Calculated properties

At the BLYP level, CsPt2Se3 (R-3m) shows a calculated band gap of 1.0 eV.
According to LDA, Ti4Al2CN (P-3m1) (at 10 GPa) has a calculated band gap of 0.0 eV.
At the MACE-MPA-0 (machine-learned potential) level, NbRh6Ge6 (P6/mmm) shows a volume of 16 Å³/atom.
According to PBE, NbP (I41md) (-4.5% biaxial strain in the (100) plane, other dimensions held) has a mean distance to the nearest neighbour of 2.464 Å, a shortest distance from Nb to its first shell of neighbours of 2.453 Å and a longest distance from Nb to its first shell of neighbours of 2.478 Å.
According to PET-OMat-S (machine-learned potential), a sheet of Mg2SiSe6S (+1.5% biaxial strain in its plane) (remark: doubtful: the cells may differ in a second way, such as a distortion that only some of them made, so their differences needn't come from the stated change) has an energy relative to the unstrained cell of 54.00 meV/atom and a mean in-plane stress, positive in tension of 2.931 N/m.
At the r2SCAN level, LiMg2Tl (Fm-3m) shows a volume of 20 Å³/atom. Experiment gives it a volume of 19.97 Å³/atom (diffraction).
According to HSE06@PBE, B1 magnesium monoxide (uniaxial strain ε = +1% along [111]) has a calculated smallest direct gap of 6.412 eV. As measured, unstrained MgO (Fm-3m) has a band gap of 8.0 eV (probably optical gap).
At the PBE level, ordered Hf0.5Zr0.5O2 (I41/a) (remark: doubtful: it includes the strain energy of another functional's geometry) shows a formation energy of -3.5 eV/atom.
At the PBEsol level, Zr2MoRu3Si3 (Amm2) (+1.5% (001) biaxial strain) shows a density of states within about 0.2 eV of the Fermi level of 0.622 states/eV per atom, an energy relative to the unstrained cell of 7.188 meV/atom and a mean in-plane stress, positive in tension of 5.128 GPa.
At the PBE+D3(BJ) level, InGa3SeS3 (P3m1) (-0.8% biaxial strain in the (0001) plane) (remark: without LO-TO splitting) shows a highest zone-center phonon of 343 cm-1.
According to r2SCAN, α-elemental tin (Fd-3m) has a density of states within about 0.2 eV of the Fermi level of 0.023 states/eV per atom.
According to r2SCAN, a sheet of MgBr2 has a mean distance to the nearest neighbour of 2.508 Å, a height between the outermost atoms of 2.990 Å, a lattice constant a of 4.028 Å and a mean distance from the Mg site to its 4 nearest neighbours of 2.508 Å.